{"compound": "indium aluminum antimonide InAl3Sb4", "space_group": "Cm", "system": "(010)-oriented surface, slab thickness = 8.9 Å", "method": "PBEsol", "ionisation energy [eV]": 4.83}
{"compound": "Eu5Bi3 intermetallic", "space_group": "P6_3/mcm", "method": "PBEsol", "electronic DOS in a window of about ±0.4 eV centered on the Fermi energy [states/eV per atom]": 4.036, "near-EF spin polarization [%]": 98.33, "largest single-site spin moment (m_max) [μB]": 6.990}
{"compound": "CsBrF6", "space_group": "R-3", "method": "HSE06", "V/N [Å^3/atom]": 19.2, "measured": "volume = 17.48 Å³/atom (diffraction)"}
{"compound": "calcium magnesium sulfide CaMg2S3", "space_group": "P-3m1", "system": "neutral Cu(i), 24 atoms/cell", "method": "HSE06", "remark": "doubtful", "calculated largest energy gap near the Fermi level [eV]": 3.414, "total magnetization of the cell [μB]": 0.500, "largest single-site spin moment (m_max) [μB]": 0.041}
{"compound": "BCoNSc", "space_group": "P4/nmm", "system": "In(Sc), 1 of 8 replaced", "method": "PBEsol", "substitution energy E_sub [eV]": 5.03}
{"compound": "MnAl3", "space_group": "P42/mnm", "method": "LDA", "remark": "doubtful: it includes the strain energy of another functional's geometry", "ΔHf [eV per atom]": -0.20, "measured": "MnAl3 (phase not stated): formation enthalpy = -15.3 kcal/mol (298 K)"}
{"compound": "NbMoCr4 intermetallic", "space_group": "F-43m", "system": "Re(Mo), 1 of 4 replaced", "method": "BLYP", "electronic DOS in a window of about ±0.4 eV centered on the Fermi energy [states/eV per atom]": 1.327}
{"compound": "lithium chromium bromide LiCrBr4", "system": "two-dimensional structure", "method": "LDA", "electron affinity [eV]": 5.57}
{"compound": "B2BaGeO6", "space_group": "R-3", "method": "PBEsol", "static dielectric constant ε0": 10.6}
{"compound": "NbRhCo4", "space_group": "F-43m", "system": "neutral Rh-on-Nb antisite, 24-atom cell", "method": "PBEsol+DMFT", "largest lasting magnetic moment of any d shell in the paramagnetic regime [μB]": 0.630, "largest instantaneous d-shell magnetic moment [μB]": 1.742}
{"compound": "GePtTe", "space_group": "P2_13", "method": "PET-OMat-S (machine-learned potential)", "ΔHf [eV per atom]": -0.46}
{"compound": "Au", "space_group": "Im-3m", "method": "HISS", "remark": "doubtful", "electronic DOS in a window of about ±0.4 eV centered on the Fermi energy [states/eV per atom]": 0.259}
{"compound": "wurtzite-derived zinc silicon nitride", "system": "Sn(Zn), 1 of 8 replaced", "method": "HSE06", "unit cell dimension a [Å]": 5.257, "lattice parameter b [Å]": 6.398, "cell parameter along the c axis [Å]": 5.076, "average nearest-neighbor distance at the 4-coordinate dopant site [Å]": 2.326, "change in average atomic volume [%]": 3.634}
{"compound": "PtSbTe", "space_group": "P213", "system": "(001) surface, 9.8 Å film", "method": "rMS-RPBEl", "electronic DOS in a window of about ±0.2 eV centered on the Fermi energy [states/eV per atom]": 0.385}
{"compound": "InBi", "space_group": "P63mc", "system": "(11-20) surface, 7.1 Å film", "method": "HSE06", "ionisation energy [eV]": 4.78}
{"compound": "LuPdAl intermetallic", "space_group": "P31m", "method": "r2SCAN", "unit cell dimension a [Å]": 7.129, "cell parameter along the c axis [Å]": 3.866}
{"compound": "HfMnIrRh intermetallic", "space_group": "F-43m", "system": "(110)-oriented surface, slab thickness = 6.6 Å", "method": "PBEsol", "mean NN distance [Å]": 2.641, "distance between the top and bottom atomic planes of the slab [Å]": 4.538, "separation of the closest pair of atoms [Å]": 2.593}
{"compound": "zirconium ruthenium silicide ZrRu2Si2", "space_group": "I4/mmm", "system": "(100)-oriented surface, slab thickness = 4.1 Å", "method": "PBEsol", "work function Φ [eV]": 4.78}
{"compound": "Ca2Pt3Cu intermetallic", "space_group": "R-3m", "system": "Mn(Cu), 1 of 4 replaced", "method": "PBEsol", "substitution energy E_sub [eV]": 0.15}
{"compound": "WCo3 intermetallic", "system": "(100)-cut slab, approximately 8 Å in thickness, {0001}-oriented in the parent hexagonal frame, iridium in place of the outermost cobalt", "method": "PBEsol", "electronic DOS in a window of about ±0.2 eV centered on the Fermi energy [states/eV per atom]": 0.859, "near-EF spin polarization [%]": 0.70, "largest single-site spin moment (m_max) [μB]": 0.822}
{"compound": "Mg3Sc2Au2Zn intermetallic", "space_group": "P-4m2", "system": "neutral Zn(Au) (14-fold site), 32-atom host supercell, chemical potentials taken from the elemental phases", "method": "r2SCAN", "E_form [eV]": 1.04}
{"compound": "Ag4As4K5Na2Sr", "space_group": "P1", "system": "dopants close together", "method": "vdW-DF-C09", "remark": "doubtful: it includes the strain energy of another functional's geometry", "pair interaction energy (negative = attractive) [eV]": -0.059}
{"compound": "Ag2CdGeSTe3", "space_group": "Ama2", "method": "PET-OMat-S (machine-learned potential)", "ΔHf [eV per atom]": -0.20}
{"compound": "CoNiCuAl2 intermetallic", "space_group": "P3m1", "system": "(11-20)-oriented surface, slab thickness = 7.8 Å", "method": "r2SCAN+rVV10", "electronic DOS in a window of about ±0.2 eV centered on the Fermi energy [states/eV per atom]": 0.668}
{"compound": "rubidium copper tantalum selenide Rb2CuTaSe4", "space_group": "P-1", "system": "Zn(Cu), 1 of 4 replaced", "method": "HSE06", "substitution energy E_sub [eV]": 0.96}
{"compound": "VPd2Au2 intermetallic", "space_group": "I4/mmm", "method": "r2SCAN+SOC", "electronic DOS in a window of about ±0.2 eV centered on the Fermi energy [states/eV per atom]": 0.824}
{"compound": "HgIn2PbCl4", "space_group": "C2/m", "method": "PBEsol", "CBM effective mass [m₀]": 0.35}
{"compound": "Ti6CrGa5 intermetallic", "space_group": "Immm", "system": "(001)-oriented surface, slab thickness = 12.0 Å", "method": "r2SCAN", "electronic DOS in a window of about ±0.2 eV centered on the Fermi energy [states/eV per atom]": 0.975}
{"compound": "MnAu2Ag6 intermetallic", "space_group": "C2/m", "system": "(100)-oriented surface, slab thickness = 11.7 Å", "method": "r2SCAN", "mean NN distance [Å]": 2.821, "distance between the top and bottom atomic planes of the slab [Å]": 10.89, "separation of the closest pair of atoms [Å]": 2.777}
{"compound": "yttrium indium aluminum nitride YInAl2N4", "space_group": "I-4", "system": "neutral v(In), 40 atoms/cell", "method": "PBEsol", "total magnetization of the cell [μB]": 3, "largest single-site spin moment (m_max) [μB]": 0.423}
{"compound": "Cd3Hg3S2Te4", "space_group": "Pm", "system": "Sb(Te) (site 3 of 4), 1 of 8 replaced", "method": "r2SCAN", "substitution energy E_sub [eV]": 1.38}
{"compound": "N2H3I3", "space_group": "P21/m", "system": "Ge substituting for N (4-fold site), 1 in 8", "method": "r2SCAN+D3(BJ)", "remark": "doubtful", "substitution energy E_sub [eV]": -2.52}